First-principles data

Calculations on W3Co2Ni in P-3m1 with vdW-DF-cx yield a N(E) within ~0.2 eV of EF of 0.953 states/eV per atom. Calculations on Fe2NiAu3 in Fd-3m with DFT (PBE) yield a magnetization M of 1.04 μB/atom. With vdW-DF-cx, we obtain for Au2PbP2 in Cmcm (+1.5% biaxial strain in the (001) plane) a N(E) within ~0.2 eV of EF of 0.340 states/eV per atom, a strain energy of 5.004 meV per atom and a mean in-plane stress σ∥ (positive = tensile) of 2.492 GPa. Calculations on TaW in Cmm2 with DFT (PBE) yield a volume per atom of 17.1 Å³ per atom. With DFT (PBEsol), we obtain for Sr2ZnMoO6 in Fm-3m (at 2 GPa) a calculated minimum direct band gap of 2.310 eV. With PET-OMat-S (machine-learned potential), we obtain for gray tin (elemental tin) (+1.5% biaxial strain in the (001) plane, other dimensions held) a wavenumber of the lowest-lying optical phonon at the Brillouin zone centre (negative if imaginary) of 170.3 cm-1. Calculations on MgZnO2 in P3m1 with DFT (PBEsol) (remark: doubtful: it includes the strain energy of another functional's geometry) yield an E_f of -2.06 eV/atom. Calculations on a freestanding sheet of WMoS4 (-0.5% biaxial strain in its plane) with MACE-MPA-0+D3(BJ) (machine-learned potential) yield a strain energy of 0.923 meV per atom and an average in-plane stress (tensile positive) of -1.025 N/m. Calculations on 2H-tungsten(IV) selenide with B3PW91 yield a calculated minimum direct band gap of 2.564 eV. Experimentally, it has a smallest direct gap of 1.78 eV (2H, single crystal, 117 K, A exciton series limit, n = 2 to 5, thickness above 200 nm, exciton absorption series). With PET-MAD-S 1.6 (machine-learned potential), we obtain for delafossite AgTaN2 (+0.5% biaxial strain in the (11-20) plane) a strain energy of 0.845 meV per atom and a mean in-plane stress σ∥ (positive = tensile) of 2.008 GPa. With DFT (PBEsol), we obtain for AlFeO3 in R3c (remark: not the ground state) a maximum local spin moment of 4.001 Bohr magnetons. Calculations on WMoS6 in Amm2 with GFN1-xTB (tight binding) (remark: doubtful: it relaxed to a cell whose proportions differ from the given one's by over 8%) yield a volume per atom of 22.1 Å³ per atom. With DFT (PBE), we obtain for Pb2SnSe3 in P-3m1 (on the lattice of Pb2SnS3) a bulk modulus B0 of 72 GPa. With DFT (PBE), we obtain for Cu2InAlS4 in P-3m1 a wavenumber of the lowest-lying optical phonon at the Brillouin zone centre (negative if imaginary) of 17.77 cm-1. With AM05, we obtain for C15 TaV2 in Fd-3m (+2% uniaxial strain along [001]) a calculated energy band gap of 0.00 eV. In the lab, unstrained TaV2 (C-15, Fd-3m) shows a band gap of 0 eV (a metal, no gap). With DFT (PBE), we obtain for SrTiO3 (strontium titanium oxide) in Amm2 (-3% uniaxial strain along [001]) a length of lattice vector a of 3.964 angstrom, a b of 5.609 angstrom, a lattice parameter c of 5.444 angstrom, a ρ_calc of 5.035 g/cm^3, a mean nearest-neighbour distance of 2.088 angstrom and a shortest Sr–X distance (X in the first shell) of 2.691 angstrom. Measurements on unstrained SrTiO3 (Pm-3m) find a density of 5.1 g/cm³. With CHGNet 0.3.0 (machine-learned potential), we obtain for NaCuSe in P4/nmm (+2% uniaxial strain along [110]) a volume per atom of 19.3 Å³ per atom. Experiment gives unstrained NaCuSe (P4/nmm) a volume of 19.11 Å³/atom (diffraction). Calculations on Sn3S2Se4 in P-3m1 with DFT-LDA yield a hole conductivity effective mass (directional harmonic mean) of 0.505 m_0. With DFT (PBE), we obtain for A15 V3Ge in Pm-3n a ρ_calc of 6.920 g/cm^3, a mean nearest-neighbour distance of 2.453 angstrom, a length of lattice vector a of 4.765 angstrom and a mean distance between the germanium site and the 12 closest atoms of 2.664 angstrom. Measurements on V3Ge (Pm-3n) find a = 4.78 Å (diffraction). With DFT (PBE), we obtain for Al3Ga3As4P2 in Cm a volume per atom of 22.6 Å³ per atom. With DFT (PBE), we obtain for Ti2MnFe in P4/mmm (+2.25% biaxial strain in the (001) plane, other dimensions held) a wavenumber of the lowest-lying optical phonon at the Brillouin zone centre (negative if imaginary) of 147.0 cm-1. With LAK, we obtain for ZrSn3S4Se4 in P3m1 (+2.4% biaxial strain in the (0001) plane, other dimensions held) a hole conductivity effective mass (directional harmonic mean) of 0.339 m_0. Calculations on W3MoTe8 in Pm with PET-OMat-S (machine-learned potential) (remark: doubtful: it includes the strain energy of another functional's geometry) yield an E_f of -0.11 eV/atom. Calculations on HgCl (dimercury dichloride) in Pm-3m with rev-vdW-DF2 yield a N(E) within ~0.2 eV of EF of 0.864 states/eV per atom, an average Fermi velocity of 3.966 10⁵ m/s and an energy difference ΔE with respect to the I4/mmm phase of 395.2 meV per atom.